DFT results

| formula | space group | case | experiment | functional | remark | result |
|---|---|---|---|---|---|---|
| cubic LaNi7O12 | Im-3 | - | - | DFT-r2SCAN | doubtful | DOS near E_F (about ±0.4 eV) 0.260 states/eV per atom; spin polarization around the Fermi energy 18.87 % |
| monoclinic Sn6Ge7Pb3 | Pm | at a pressure of 2 GPa | - | DFT-r2SCAN | - | maximum first-shell bond length around tin 2.825 Å; volume change -3.855 % |
| rhombohedral MnGeTe3 | R-3 | spin-restricted | - | r2SCAN+rVV10 | doubtful: it includes the strain energy of another functional's geometry | energy relative to the FM-initialized state 1928 meV per Mn atom |
| hexagonal TiCrIr6 | P-6m2 | - | - | DFT-PBEsol | - | C33 669.9 GPa; C44 169.2 GPa; Poisson's ratio (Voigt–Reuss–Hill average) 0.257; isotropic aggregate V_P 5.672 km/s; transverse acoustic velocity v_T in polycrystalline form 3.243 km/s; θ_D from the mean sound velocity 448.2 K |
| RbCaSbBr6 | P312 | - | - | DFT (LDA) | doubtful: it relaxed to a cell whose proportions differ from the given one's by over 8% | V/N 34.9 Å³/atom |
| rhombohedral Hf7Ni6 | R-3m | - | - | SevenNet-l3i5 (machine-learned potential) | - | bulk elastic modulus 131 GPa |
| tetragonal UPdSb2 | P4/nmm | - | - | DFT-PBEsol | not the ground state | V/N 21.8 Å³/atom |
| cubic rubidium hexachlorostannate(IV) | Fm-3m | with the lattice vectors of K2SnCl6 | unstrained Rb2SnCl6 (Fm-3m): optical gap 4.42 eV (powder, diffuse reflectance) | BLYP | - | calculated E_g 2.23 eV |
| CN | Pnnm | at 16 GPa | - | TASK | doubtful: the k-points may have missed a band edge, or a crossing of bands | CBM effective mass 0.86 m_e |
| monoclinic Sn2SiSe3S | Cm | Cm ordering, 39% unlike pairs | - | DFT-PBEsol | - | energy per atom referenced to the Cm-ordered phase with 56% unlike pairs 4.220 meV per atom |
| Ta2AlC MAX phase | - | at a pressure of 5 GPa | - | DFT-r2SCAN | - | V/N 13.9 Å³/atom |
| hexagonal FeCo4Pt | P6/mmm | [0001], [11-20] shear strain component = +1.5% | - | DFT-r2SCAN | - | net spin moment 1.80 μB per atom |
| tetragonal Rb2SnH5F | I4mm | +0.75% [100] uniaxial strain | - | DFT-HSE06 | - | calculated E_g 2.97 eV |
| trigonal Sn2Ge3C | P3m1 | - | - | MACE-MPA-0 (machine-learned potential) | - | lowest zone-center optical phonon frequency (negative if imaginary) 41.90 1/cm |
| monoclinic LuCoGaO4 | Cm | at a pressure of 6 GPa | - | CHGNet 0.3.0 (machine-learned potential) | - | V/N 11.7 Å³/atom |
| orthorhombic CuPt2NiAl4 | Cmmm | - | - | DFT-r2SCAN | - | formation energy per atom -0.74 eV/atom |
| CuAu-type PtNi | - | - | Ni0.5Pt0.5 (alloy, Fm-3m): saturation moment per atom 0.22 μB (average moment per atom) | DFT-HSE06 | - | net spin moment 0.73 μB per atom |
| monoclinic Ti8C2N3 | C2/m | - | - | DFT-r2SCAN | - | V/N 11.9 Å³/atom |
| Pb4STe3 | P4/mmm | -1% uniaxial strain along [001] | - | GFN1-xTB (tight binding) | - | energy difference ΔE with respect to the unstrained lattice 2.862 meV per atom; stress along the uniaxial loading direction (positive for tension) -3.278 GPa |
| B2 uranium monoantimonide | - | - | USb (Fm-3m): ordered moment 2.73 μB (for U) | MS0 | - | DOS near E_F (about ±0.2 eV) 2.222 states/eV per atom; mean Fermi velocity ⟨v_F⟩ 1.190 10⁵ m/s; spin polarization around the Fermi energy 87.23 %; largest atomic spin magnetic moment 2.549 μ_B; total energy with respect to the NaCl-type structure -108.5 meV per atom |
| tetragonal MgAg2ZrSe4 | I-4 | - | - | DFT-r2SCAN | - | bulk elastic modulus 49 GPa |
| tetragonal Rh8Ge | I4/mmm | - | - | HSE12 | - | V/N 13.5 Å³/atom |
| monoclinic ordered Hf0.5Zr0.5V2 | Cm | with the lattice vectors of ZrTaV4 | - | DFT-HSE06 | - | DOS near E_F (about ±0.4 eV) 0.883 states/eV per atom |
| cubic HfAuAg4 | F-43m | with the lattice vectors of HfAuCu4 | - | SG4 | - | DOS near E_F (about ±0.2 eV) 0.558 states/eV per atom |